{"compound": "CaCd2Ag2", "space_group": "I4/mmm", "method": "DFT (PBEsol)", "remark": "without LO-TO splitting", "top optical phonon [cm-1]": 167}
{"compound": "monteponite (CdO)", "system": "-2.4% uniaxial strain along [001]", "method": "r2SCAN meta-GGA", "remark": "without LO-TO splitting", "top optical phonon [cm-1]": 332, "expt.": "unstrained CdO (rocksalt, Fm-3m): highest zone-centre phonon 262 cm⁻¹ (infrared measurements)"}